Simulation summary

[WC] cubic TiZrBa2O6 [Fm-3m]: atomic volume = 13.6 Å^3/atom
[PET-OMAD-S (machine-learned potential)] rhombohedral GaIn3O6 [R3], +2.4% biaxial strain in the (0001) plane: atomic volume = 12.2 Å^3/atom
[GFN1-xTB (tight binding)] rhombohedral Ti2CN [R-3m], at 10 GPa: atomic volume = 9.2 Å^3/atom
[PBEsol] 51R-SiC, -1% biaxial strain in the (0001) plane: atomic volume = 10.1 Å^3/atom; vs experimental value: unstrained SiC (51-layer polytype, R3m): volume 10.34 Å³/atom (diffraction)
[PBE] monoclinic SnCd3Pt3Sb [Pm], -1% biaxial strain in the (100) plane: atomic volume = 21.2 Å^3/atom
[r2SCAN+rVV10] monoclinic TiZrHf2S8 [P2/m], +4.5% uniaxial strain along [010]: atomic volume = 22.3 Å^3/atom
[PET-MAD-S 1.6 (machine-learned potential)] InTi2C MAX phase, +0.75% uniaxial strain along [11-20]: atomic volume = 15.1 Å^3/atom
[PET-OMat-S (machine-learned potential)] hexagonal Ag6CTe [P-6m2]: atomic volume = 19.8 Å^3/atom
[PBEsol+D3(BJ)] trigonal GaInAs2 [P3m1]: atomic volume = 25.2 Å^3/atom
[PBEsol] rhombohedral SnSi4Ge5 [R3m], -1.6% uniaxial strain along [0001]: atomic volume = 22.4 Å^3/atom
[PBEsol] trigonal Ni2Pt2CoSi4 [P3m1], -0.5% uniaxial strain along [0001]: atomic volume = 13.7 Å^3/atom
[r2SCAN] monoclinic Hg2Pb3S5 [C2/m]: atomic volume = 24.4 Å^3/atom
[PBEsol] tetragonal Ni2BaP2 [I4/mmm], +1% biaxial strain in the (001) plane: atomic volume = 17.9 Å^3/atom
[PET-OMat-S (machine-learned potential)] orthorhombic ScYBN3 [Imm2]: atomic volume = 12.0 Å^3/atom
[MACE-MPA-0 (machine-learned potential)] tetragonal AuInO [P4_222]: atomic volume = 21.3 Å^3/atom
[PBEsol] B1 InN: atomic volume = 12.6 Å^3/atom; vs experimental value: InN (P63mc): volume 15.39 Å³/atom (diffraction)
[LDA] Ge3HfTi2O9 [Cmmm], at 2 GPa: atomic volume = 11.9 Å^3/atom
[PET-OMat-S (machine-learned potential)] tetragonal Mo2NbCoO10 [P4mm]: atomic volume = 14.6 Å^3/atom
[GFN1-xTB (tight binding)] orthorhombic GeSi2 [Imma]: atomic volume = 22.7 Å^3/atom
[PET-OMat-S (machine-learned potential)] α-NiS [P63/mmc], +2.4% biaxial strain in the (0001) plane: atomic volume = 13.7 Å^3/atom; vs experimental value: unstrained NiS (P63/mmc): volume 13.60 Å³/atom (diffraction)
[GFN1-xTB (tight binding)] monoclinic SnGeSi [Cm], +1.6% biaxial strain in the (100) plane: atomic volume = 26.1 Å^3/atom
[LDA] monoclinic ZnMgO2 [Cm], -0.75% biaxial strain in the (001) plane: atomic volume = 11.5 Å^3/atom
[CHGNet 0.3.0 (machine-learned potential)] bcc Ti: atomic volume = 17.5 Å^3/atom; vs experimental value: volume 17.68 Å³/atom (298 K, diffraction)
[PET-OMAD-S (machine-learned potential)] monoclinic GeSi2N4 [Cc]: atomic volume = 10.2 Å^3/atom
[LDA] PbBe2Ge2 [P4/nmm], +3% uniaxial strain along [100]: atomic volume = 16.3 Å^3/atom
[PW91] monoclinic ZrHfCN [Cm]: atomic volume = 12.5 Å^3/atom
[r2SCAN] alpha-Ta2C [P-3m1]: atomic volume = 13.8 Å^3/atom; vs experimental value: volume 13.77 Å³/atom (293 K, diffraction)
[PBEsol] orthorhombic Rh4Nb2TaTi [Amm2]: atomic volume = 15.2 Å^3/atom
[PBEsol] monoclinic Ga5P2As2Sb [Cm]: atomic volume = 22.6 Å^3/atom
[SevenNet-l3i5 (machine-learned potential)] InSc3N4 [P-6m2]: atomic volume = 14.0 Å^3/atom
[PBE] tetragonal Cd2Mn9Er [P4/mbm]: atomic volume = 14.9 Å^3/atom
[PBE+U] L21 InAu2Tm: atomic volume = 21.8 Å^3/atom; vs experimental value: volume 20.14 Å³/atom (diffraction)